DFT results

We ran HSE06+D3(BJ) on a nanosheet of Al2ClN (biaxially strained in plane by +0.75%) and found that its calculated smallest direct gap is 3.587 eV. In the lab, HfO2 (monoclinic, P21/c) at ambient pressure shows a smallest direct gap of 5.61 eV (powder, 300 K, diffuse reflectance). When HfO2 (Pca21) (at 8 GPa) is calculated with LAK, the calculated smallest direct gap is 5.318 eV. When MgZnSe2 (P3m1) is calculated with r²SCAN, the calculated smallest direct gap is 2.239 eV. When ordered Hg0.5Zn0.5S (P3m1) is calculated with r2SCANh, the calculated smallest direct gap is 1.471 eV. When InGa3Se2S2 (P3m1) (at 1.5 GPa) is calculated with HSE06@PBE, the calculated smallest direct gap is 1.734 eV. When InP (P63mc) is measured, the band gap is 1.42 eV (nanostructure, 300 K, photoluminescence). When WZ indium phosphide is calculated with GW (G₀W₀@PBE), the calculated smallest direct gap is 1.066 eV. We ran r²SCAN on a nanosheet of Cl6NbRb and found that its calculated smallest direct gap is 2.498 eV. When ordered Ge0.5Sn2.5N4 (Pm) is calculated with PW91, the calculated smallest direct gap is 0.241 eV. We ran HSE06 on ordered ZnS0.5Se0.5 (P3m1) and found that its calculated smallest direct gap is 2.623 eV. When Li3AsO4 (Pmn21) (+2.4% uniaxial strain along [001], other dimensions held) is calculated with HSE06@PBE, the calculated smallest direct gap is 6.175 eV. We ran HSEsol on AsPSiZn (P3m1) and found that its calculated smallest direct gap is 0.313 eV. When a nanosheet of HfSSe is calculated with HSE06, the calculated smallest direct gap is 2.471 eV.